1. C20H8N2S4 [P2_1], at a pressure of 3 GPa: rVV10 lattice constant a 12.55 Å, lattice constant b 3.682 Å, lattice constant c 15.31 Å, density 1.902 g/cm³, mean distance to the nearest neighbour 1.281 Å, shortest distance from S to its first shell of neighbours 1.735 Å [measured: C20H8N2S4 (P21): a = 12.581 Å (single crystal, 298 K, single-crystal X-ray diffraction, on the paper's own axes)]
2. Au2HgSe4Si [Pmn2_1]: PBEsol onset of strong absorption (10 per μm) 1.685 eV, reflectance at 589 nm 40.65 %, refractive index at 589 nm 3.998, extinction coefficient at 589 nm 1.403, refractive index at 193 nm 1.738, extinction coefficient at 193 nm 1.872
3. CaNPt [P4_2/mmc]: r2SCAN-L volume 16.9 Å³ per atom
4. Na4Sb2Zn [R-3m]: PET-MAD-S 1.6+D3(BJ) (machine-learned potential) (remark: without LO-TO splitting) highest zone-center phonon frequency 301 cm⁻¹